Si$_4$Ge$_2$CSn [P3m1, No. 156] (P3m1 order with 8% unlike pairs) was studied in PET-MAD-S 1.6 (machine-learned potential), where its E − E(P3m1 order, 31% unlike pairs) equals -49.35 meV/atom.
Within PBEsol, HfZrGe$_2$O$_8$ [Cm, No. 8] (on the lattice of HfZrTi2O8) (remark: doubtful) is found to have a hole effective mass m$_h$* harmonically averaged over directions of 4.221 m_e.
AuCu$_5$Sn$_6$ [P-3m1, No. 164] was studied in SevenNet-l3i5 (machine-learned potential), where its average volume per atom equals 20.0 Å^3/atom.
Zr$_4$CN$_3$ [R-3m, No. 166] (+0.75% biaxial strain in the (10-10) plane) was studied in PBEsol, where its length of lattice vector c equals 31.96 Å, its mass density equals 7.155 g/cm³, its mean nearest-neighbour distance equals 2.284 Å, its shortest bond length from C to its first coordination sphere equals 2.290 Å, its largest C–ligand distance in the first coordination shell equals 2.299 Å and its lattice strain perpendicular to the (10-10) planes equals -0.495 %.
Ba$_2$ZrSnO$_6$ [P4/mmm, No. 123] (+2% uniaxial strain along [110], other dimensions held) was studied in PBEsol, where its mean nearest-neighbour distance equals 2.252 Å, its shortest bond length from Zr to its first coordination sphere equals 2.079 Å and its largest Zr–ligand distance in the first coordination shell equals 2.115 Å.
Within PBE, VCr2N3 [R32] (on the lattice of VW2N3) is found to have an orientation-averaged ρλ product of 18.44 10⁻¹⁶ Ω m², a (ρλ)_ab of 18.98 10⁻¹⁶ Ω m² and a ρ$_{0λ}$ along c of 17.46 10⁻¹⁶ Ω m².
ZrMoS$_4$ [Cm, No. 8] was studied in GFN1-xTB (tight binding) (remark: doubtful: it relaxed to a cell whose proportions differ from the given one's by over 8%), where its theoretical bandgap energy equals 0.10 eV.
Within PBEsol, TaTe$_4$ [P4/mcc, No. 124] is found to have an average volume per atom of 28.5 Å^3/atom. Experiment gives TaTe4 (P4cc) a volume of 28.89 Å³/atom (diffraction).
Within PET-OMat-S+D3(BJ) (machine-learned potential), BiSb3S2Te4 [R3m] (remark: without LO-TO splitting) is found to have an ω$_{max}$(Γ) of 216 1/cm.
ordered Zr$_{0.5}$Hf$_{0.5}$O$_2$ [P2$_1$, No. 4] was studied in PBEsol, where its mass density equals 8.043 g/cm³, its mean nearest-neighbour distance equals 2.076 Å, its unit-cell parameter a equals 5.106 Å, its b-axis length equals 5.190 Å, its length of lattice vector c equals 5.273 Å and its conventional unit cell angle β equals 99.59 deg.
Bi$_2$O$_2$Se [I4/mmm, No. 139] (-0.8% uniaxial strain along [001]) was studied in PBEsol, where its mean transverse strain ε$_{trans}$ equals 0.162 %.
Mn$_2$CoPd [P4/mmm, No. 123] was studied in SevenNet-l3i5 (machine-learned potential), where its average volume per atom equals 13.5 Å^3/atom.